## ZrTi3Co4Ni4Zn4 [I222]
BEEF-vdW results
density of states within about 0.4 eV of the Fermi level: 0.665 states/eV per atom

## ilmenite-type CuVO₃ [R3̄], In_Cu defect, 1 in 8
PBEsol results
substitution energy: -0.6 eV

## Si3Ge2Sn [P1], neutral Si vacancy (site 4 of 6), 48-atom cell
HSE06 results
computed gap between filled and empty levels: 0.000 eV

## Pd3ZnIn2 [P4/mmm], Pt substituting for Pd (next to 4 In, 6 Pd and 4 Zn), 1 in 12
r²SCAN results
lattice constant a: 3.163 Å
lattice constant c: 9.775 Å
mean distance from the doped site to its 14 nearest neighbours: 2.927 Å
change in volume per atom: 0.107 %

## Ni₆SnSe₂ [Cm], Bi_Sn defect, 1 in 4
PBEsol results
density of states within about 0.4 eV of the Fermi level: 0.746 states/eV per atom

## Ti4GeC2Bi [P-6m2], (11-20) surface, 6.3 Å film
r2SCAN+SOC results
density of states within about 0.2 eV of the Fermi level: 0.645 states/eV per atom

## NbBC [P6̄m2]
MS-B86bl results
remark: doubtful: the cell and its end members may not have kept one structure
energy of mixing from NbB2 and NbC2 in the P63/mmc structure: -253.7 meV/atom

## Ti11PdIr4 [Cc], far pair
rMS-RPBEl results
density of states within about 0.4 eV of the Fermi level: 1.105 states/eV per atom

## monoclinic LaVO₄, As_V defect, 1 in 4
HSE06 results
computed widest gap near the Fermi level: 5.348 eV
computed gap between filled and empty levels: 5.348 eV
measured: undoped LaVO4 (monoclinic monazite, P21/c): band gap 3.5 eV (powder)

## zinc-blende BeS [F-43m], Sb substituting for Be, 1 in 16
TPSS results
remark: doubtful: the moment doesn't fit the electron count, so bands are partly filled on this k-mesh
computed widest gap near the Fermi level: 1.260 eV
computed gap between filled and empty levels: 0.000 eV
measured: undoped BeS (F-43m): band gap 5.5 eV

## (100) LaTiAlGe₂ surface [I4̄m2], 8.1 Å film
LDA results
remark: doubtful: it includes the strain energy of another functional's geometry
surface energy: 1.6 J/m²

## AuInSn [F4̄3m]
PBEsol+D3(BJ) results
remark: doubtful: it includes the strain energy of another functional's geometry
formation energy: -0.2 eV per atom

## Fr₂Se, film with its surfaces parallel to the (110) planes, about 15 Å thick, with Rb for the outermost Fr
TM results
computed band gap: 1.2 eV

## (112̄0) KNaCu₂Te₂ surface [P3̄m1], 6.6 Å film
r²SCAN results
surface energy: 0.4 J/m²

## orthorhombic MgSiN2 [Pna21], Ir substituting for Mg, 1 in 8
LDA results
remark: doubtful
computed widest gap near the Fermi level: 0.567 eV
measured: undoped MgSiN2 (wurtzite-type superstructure, orthorhombic, Pna21): band gap 5.6 eV (powder, X-ray absorption and emission spectroscopy)

## (010) barytocalcite BaCaC₂O₆ surface, 7.8 Å film
HSE06 results
surface energy: 0.7 J/m²